Within DFT (r2SCAN), LuInS₃ (space group Cmc2₁) is found to have a hole mass (harmonic mean over directions) of 0.595 m_e.
Bi₂CN₂O₂ (space group P6₃/mmc) was studied in DFT (r2SCAN), where its volume equals 15.7 Å³ per atom.
ordered Mg₀.₂₅Cd₀.₇₅Te (space group P2₁/m) was studied in DFT (PBEsol), where its density of states within about 0.4 eV of the Fermi level equals 0.395 states/eV per atom.
DyNbO4 (space group C2/c) was studied in hybrid DFT (HSE06), where its volume equals 12.4 Å³ per atom.
C10H10O4Te2 (space group P-1) (at 1.5 GPa) was studied in rVV10 (remark: doubtful: the cell isn't fully relaxed), where its calculated band gap equals 2.00 eV.
MnSn2O2Cl2 (space group C2/m) (spins parallel) was studied in rev-vdW-DF2, where its largest spin moment on one atom equals 4.376 μB.
paratellurite (tellurium dioxide) (-1% axial strain in the [001] direction) was studied in DFT (PBEsol), where its volume equals 14.4 Å³ per atom. When unstrained TeO2 (P41212) is measured, the volume is 14.70 Å³/atom (diffraction).
Sr₃Pb₃N₂Bi₂ (space group P3̄m1) (under 2 GPa pressure) was studied in DFT (PBEsol), where its volume equals 25.7 Å³ per atom.
Within v2-sregTM, VTaSiC₃ (space group P3m1) (-1% axial strain in the [11̄00] direction) is found to have a density of states within about 0.2 eV of the Fermi level of 0.469 states/eV per atom.
GaBN₂ (space group P6̄m2) was studied in rev-vdW-DF2, where its volume equals 12.7 Å³ per atom.
BaMg2LaNi (space group P4/mmm) was studied in BEEF-vdW, where its formation energy equals -0.13 eV per atom.
Within DFT (PBEsol), Fe₇Pt (space group I4/mmm) is found to have an elastic constant C44 of 123.4 GPa, a Poisson's ratio (Hill average) of 0.302, a longitudinal speed of sound in a polycrystal of 5.517 km/s, a transverse speed of sound in a polycrystal of 2.936 km/s and an elastic Debye temperature of 428.9 K.
Within optB88-vdW, Pb₂VO₄ (space group I4/mmm) is found to have a calculated band gap of 0.00 eV.
Within hybrid DFT (HSE06), Cs2CrBr6 (space group Fm-3m) is found to have a net magnetic moment of 0.22 μB per atom.
Rh6CoNiAl8 (space group I4/mmm) (+1.5% biaxial strain in the (001) plane) was studied in r2SCAN+rVV10, where its volume equals 13.0 Å³ per atom.
Within hybrid DFT (HSE06), Sr₃NiN₂O (space group P4/mmm) ((001) biaxial strain, ε = +1.5%) is found to have a largest spin moment on one atom of 1.220 μB.
UFe₄B (space group P6/mmm) was studied in PBEsol+SOC (remark: doubtful), where its net magnetic moment equals 0.43 μB per atom.
AgCu2Al4 (space group R-3m) was studied in PET-OMat-S (machine-learned potential), where its lowest optical phonon at the zone centre (negative if imaginary) equals 81.28 cm⁻¹.
TlNa₂Bi (space group Pmmn) was studied in DFT (r2SCAN), where its volume equals 28.1 Å³ per atom.
Within r2SCAN+rVV10, Ti₂NbSe₃Te₃ (space group P3m1) (fixed Hf₂NbSe₃Te₃ cell) is found to have a density of states within about 0.2 eV of the Fermi level of 0.596 states/eV per atom.
Within MS-PBEl, Au₂PdSn₄ (space group R3̄m) (remark: doubtful: it includes the strain energy of another functional's geometry) is found to have a formation energy of -0.31 eV per atom.
Sr₂MgSe₃ (space group P3̄m1) (fixed Sr₂MgS₃ cell) was studied in HSE06+BSE, where its refractive index at 589 nm with excitons equals 2.660.
Within PBEsol+DMFT, Sr₃Fe₂O₄Cl₂ (space group I4/mmm) is found to have a largest lasting moment of a d shell in the paramagnet of 3.812 μB and a largest instantaneous moment of a d shell of 3.851 μB.
Within DFT (r2SCAN), thallium hexafluoroantimonate (TlSbF₆) (space group R3̄m) (initial space group C2/m) is found to have a formation energy of -2.50 eV per atom.
Si₃Ge₄ (space group C2/m) (under 1 GPa pressure) was studied in DFT (r2SCAN), where its lattice constant a equals 12.99 Å, its lattice constant b equals 3.920 Å, its lattice constant c equals 11.74 Å, its density equals 4.183 g/cm³, its mean distance to the nearest neighbour equals 2.382 Å and its shortest distance from Si to its first shell of neighbours equals 2.341 Å.
MnNi₃Co₂ (space group Amm2) was studied in MEAM (force field), where its lowest optical phonon at the zone centre (negative if imaginary) equals 124.1 cm⁻¹.
Y₂CuZn₄Ga₃ (space group P4̄m2) was studied in DFT (r2SCAN), where its volume equals 17.6 Å³ per atom.
Within PET-OMat-S (machine-learned potential), Li₂HgSiSSe₃ (space group P1) (P1 atomic arrangement with 50% mixed pairs) is found to have a volume of 23.9 Å³ per atom.
V₈CrRe (space group C2/m) was studied in hybrid DFT (HSE06) (remark: doubtful: it relaxed to a cell whose proportions differ from the given one's by over 8%), where its calculated band gap equals 0.00 eV.
Within HISS, Ni2O3 (space group Ia-3) is found to have a net magnetic moment of 0.40 μB per atom.
Within HSE06+BSE, potassium cyanide (KCN) (space group R3m) (under 5 GPa pressure) is found to have a binding energy of the lowest direct exciton of 2.392 eV, an energy of the lowest bright exciton of 4.969 eV and a refractive index at 589 nm with excitons of 1.713. As measured, KCN (cubic, Fm-3m) at ambient pressure has a refractive index of 1.41 (at 589 nm).
VNbO₄ (space group I4̄m2) was studied in DFT (PBEsol), where its net magnetic moment equals 0.30 μB per atom.